At the DFT-r2SCAN level, Rb2AgIn7 (space group P4mm) shows a magnetic moment of 0.0 μB/atom.
At the DFT-r2SCAN level, Zr8C7 (space group Fm-3m) shows a volume of 14 Å³/atom.
In experiments on Pb2MoO5 (C2/m), the volume is 16.98 Å³/atom (diffraction). At the DFT-r2SCAN level, lanarkite-type Pb2MoO5 shows a volume of 17 Å³/atom.
At the DFT-r2SCAN level, the Lu3Pd(031) surface (space group Pnma) shows a surface energy of 1.2 J/m2.
At the r2SCANh level, Cd8ZnBe7O16 (space group I-4) shows a computed band gap of 2.5 eV.
According to r2SCAN+rVV10, ZnHfN2 (space group Pna21) has a volume of 13 Å³/atom.
In experiments on Cu2O (Pn-3m), the band gap is 2.0 eV (bulk). According to an optimally tuned hybrid with spin-orbit coupling, cuprite (Cu2O) has a computed band gap of 2.1 eV.
According to DFT-r2SCAN, Ac2RuO6 (space group P21/c) (remark: the magnetic order is undecided) has a largest atomic moment of 1.02 μB, a magnetisation of 0.17 T and a lead of parallel spins over the best other order of 2 meV per magnetic atom.
At the DFT-r2SCAN level, the Ca3Zn3Ga2(010) surface (space group Cmcm) shows an adsorption energy of whole N2 in r2SCAN of -0.47 eV.
According to DFT-r2SCAN, the (210) surface of inverse perovskite Ba3PbO (space group Pm-3m) has a surface energy of 0.6 J/m2.
At the r2SCAN+rVV10 level, Bi8Se7 (space group P-3m1) shows a shear modulus of 19 GPa and a Young's modulus of 48 GPa.
At the DFT-r2SCAN level, CuMnHfS4 (space group Imma) (remark: the magnetic order is undecided) shows a largest atomic moment of 3.76 μB, a magnetisation of 0.00 T, a size of the spin polarisation at Fermi level of 0.00 % and a lead of parallel spins over the best other order of -2 meV per magnetic atom.
According to r2SCAN+rVV10, the (001) surface plane of güggenite (Cu2MgO3) has an ionization potential of 3.7 eV.
At the r2SCAN+rVV10 level, Zn2GeTe4 (space group I-42m) shows a magnetic moment of 0.0 μB/atom.
At the DFT-r2SCAN level, O_i in Mg6In2N (space group P4/mmm) shows a binding energy of one added O atom of 4.68 eV, a volume that one added O atom takes up of -5.9 Å³ and a change of the cell's net moment with one O atom added of 0.00 μB.
According to DFT-r2SCAN, Tb3GeSe2 (space group Immm) has a formation energy of -1.8 eV/atom.
According to B3LYP, Mg31PdGe16 (space group I-43m) has a computed band gap of 0.0 eV.
At the DFT-r2SCAN level, the LuMnSn2(001) surface (space group Pbam) (remark: on (001), with the saddle 0.86 eV below the gas) shows a barrier to splitting gaseous H2O in r2SCAN of 0.00 eV.
At the DFT-r2SCAN level, the Sr8Zr7WO24(001) surface (space group P-1) shows a surface energy of 1.2 J/m2.
When ZrPdSb (Pnma) is measured, the volume is 19.17 Å³/atom (diffraction). According to DFT-r2SCAN, ZrPdSb (space group Pnma) has a volume of 20 Å³/atom.
According to DFT-HSE06, K3Nb(O2)4 (space group I-42m) has a formation energy of -1.4 eV/atom.
According to DFT-r2SCAN, Pb16CuZr12Ti3O48 (space group P1) has a bulk modulus of 95 GPa.
At the DFT-r2SCAN level, the CaPt3(111) surface (space group Pm-3m) shows a surface energy of 1.2 J/m2.
At the DFT-r2SCAN level, ZrTaRu2 (space group P4/mmm) shows a formation energy of -0.5 eV/atom.